DFT (LDA) gives TaSn2S4Se2 (C2/m) a density of states within about 0.2 eV of the Fermi level of 0.270 states/eV per atom. r2SCAN-L gives Ni6Fe (R-3m, #166) a density of states within about 0.2 eV of the Fermi level of 1.255 states/eV per atom, a spin polarisation near the Fermi level of -74.89 % and a largest spin moment on one atom of 2.626 μB. DFT-PBEsol predicts that Y5LiIn4 (P4/mmm) has a density of states within about 0.2 eV of the Fermi level of 0.683 states/eV per atom. WC gives Ir4Cr (I4/m, #87) a density of states within about 0.2 eV of the Fermi level of 0.937 states/eV per atom. DFT-HSE06 predicts that Fe6InGe (P4/mmm) (+1.5% shear strain between [110] and [001]) (remark: doubtful: it relaxed to a cell whose proportions differ from the given one's by over 8%) has a density of states within about 0.2 eV of the Fermi level of 0.412 states/eV per atom, a spin polarisation near the Fermi level of -49.98 %, a largest spin moment on one atom of 3.180 μB, an energy relative to the unstrained cell of 0.941 meV/atom and a shear stress of 1.426 GPa. DFT (LDA) gives NiLiNa2H6 (Fm-3m, #225) (at 9 GPa) a density of states within about 0.2 eV of the Fermi level of 0.254 states/eV per atom. DFT-HSE06 predicts that GaAu2Ge2 (Cmc21, #36) has a density of states within about 0.2 eV of the Fermi level of 0.207 states/eV per atom. DFT-PBEsol predicts that SnAlAu2Ba (P4/nmm, #129) has a density of states within about 0.2 eV of the Fermi level of 0.565 states/eV per atom. SCAN+rVV10 gives InRh2Fe (P4/mmm, #123) a density of states within about 0.2 eV of the Fermi level of 0.618 states/eV per atom, a mean Fermi velocity of 2.972 10⁵ m/s, a spin polarisation near the Fermi level of -49.36 % and a largest spin moment on one atom of 3.388 μB. TASK gives Ti2WGe3 (Amm2, #38) a density of states within about 0.2 eV of the Fermi level of 0.420 states/eV per atom. DFT-PBEsol predicts that MnLuOTe2 (C2/m, #12) (on the lattice of LaMnOTe2) has a density of states within about 0.2 eV of the Fermi level of 0.263 states/eV per atom, a spin polarisation near the Fermi level of 32.90 % and a largest spin moment on one atom of 4.108 μB. r2SCAN-L predicts that Lu4CO3 (Cmmm, #65) (-4.5% biaxial strain in the (001) plane) has a density of states within about 0.2 eV of the Fermi level of 0.240 states/eV per atom. SCAN predicts that FeB-type MnB (Pnma) (+1.5% biaxial strain in the (010) plane) has a density of states within about 0.2 eV of the Fermi level of 0.235 states/eV per atom, a spin polarisation near the Fermi level of -29.32 % and a largest spin moment on one atom of 2.334 μB. DFT-HSE06 predicts that Zn4CoNb5 (P4/mmm, #123) has a density of states within about 0.2 eV of the Fermi level of 0.429 states/eV per atom, a spin polarisation near the Fermi level of 5.87 % and a largest spin moment on one atom of 1.887 μB. DFT-r2SCAN predicts that Sc2Pt2Al (Immm) has a density of states within about 0.2 eV of the Fermi level of 0.593 states/eV per atom, a shear modulus (Hill average) of 48.29 GPa, a Young's modulus (Hill average) of 130.0 GPa, a Poisson's ratio (Hill average) of 0.345, a longitudinal speed of sound in a polycrystal of 4.705 km/s and a transverse speed of sound in a polycrystal of 2.285 km/s. TPSS predicts that Ga3ZnNi4La2 (P-4m2, #115) (+2.4% uniaxial strain along [110]) has a density of states within about 0.2 eV of the Fermi level of 0.779 states/eV per atom. HSE12s predicts that CuCsAs (C2/m, #12) has a density of states within about 0.2 eV of the Fermi level of 0.308 states/eV per atom. optB88-vdW predicts that TiNbGe2Si2 (C2) (-0.8% uniaxial strain along [010]) has a density of states within about 0.2 eV of the Fermi level of 0.338 states/eV per atom, an energy relative to the unstrained cell of 0.631 meV/atom and a uniaxial stress, positive in tension of -1.746 GPa. DFT-r2SCAN predicts that FeMo4Ti5 (P4/mmm, #123) has a density of states within about 0.2 eV of the Fermi level of 1.304 states/eV per atom. optB88-vdW gives SnAg4 (C2/m, #12) (remark: doubtful) a density of states within about 0.2 eV of the Fermi level of 0.267 states/eV per atom. DFT-r2SCAN predicts that L10 FeNi (+6.75% shear strain between [001] and [110]) has a density of states within about 0.2 eV of the Fermi level of 0.604 states/eV per atom, a mean Fermi velocity of 5.185 10⁵ m/s, a spin polarisation near the Fermi level of -56.06 %, a largest spin moment on one atom of 2.959 μB, an energy relative to the unstrained cell of 18.31 meV/atom and a shear stress of 7.979 GPa. Experiment gives unstrained Fe0.5Ni0.5 (alloy, Fm-3m) an ordered moment of 2.54 μB (single crystal, for Fe, 300 K, disordered, neutron scattering). vdW-DF2 gives NiFe3Si4 (R3, #146) a density of states within about 0.2 eV of the Fermi level of 0.365 states/eV per atom, a spin polarisation near the Fermi level of -48.77 % and a largest spin moment on one atom of 0.656 μB. DFT (LDA) predicts that FeV3Hf2 (R-3m, #166) has a density of states within about 0.2 eV of the Fermi level of 0.940 states/eV per atom. DFT-HSE06 gives MnFe2Cd (P4/mmm) a density of states within about 0.2 eV of the Fermi level of 0.452 states/eV per atom, a spin polarisation near the Fermi level of -47.99 % and a largest spin moment on one atom of 4.140 μB. DFT (LDA) predicts that hcp Ni (P63/mmc) has a density of states within about 0.2 eV of the Fermi level of 1.911 states/eV per atom, a spin polarisation near the Fermi level of -82.39 % and a largest spin moment on one atom of 0.643 μB. In the lab, Ni (Fm-3m) shows an ordered moment of 0.62 μB (for Ni, neutron scattering). DFT (LDA) predicts that Nb2Sn (P63/mmc) has a density of states within about 0.2 eV of the Fermi level of 0.969 states/eV per atom. DFT-PBEsol predicts that HfRh5 (Cmmm) (+3% biaxial strain in the (100) plane, other dimensions held) has a density of states within about 0.2 eV of the Fermi level of 1.244 states/eV per atom, an energy relative to the unstrained cell of 41.42 meV/atom and a mean in-plane stress, positive in tension of 14.35 GPa. BEEF-vdW gives NbPb2O4 (I4/mmm, #139) (on the lattice of Ba2NbO4) a density of states within about 0.2 eV of the Fermi level of 0.464 states/eV per atom. PBEsol+SOC gives Ni7Mn (Fm-3m, #225) (at 4 GPa) a density of states within about 0.2 eV of the Fermi level of 1.245 states/eV per atom, a largest spin moment on one atom of 3.120 μB and a largest orbital moment on one atom, in size of 0.062 μB. rSCAN predicts that SnPbNa2O4 (P-6m2, #187) has a density of states within about 0.2 eV of the Fermi level of 0.084 states/eV per atom. r2SCAN+rVV10 predicts that PtV4 (Fmmm, #69) (at 12 GPa) has a density of states within about 0.2 eV of the Fermi level of 1.028 states/eV per atom. DFT-r2SCAN gives Al2CuCoAg2Ti2 (P-4m2, #115) a density of states within about 0.2 eV of the Fermi level of 0.472 states/eV per atom and a spin polarisation near the Fermi level of -35.58 %.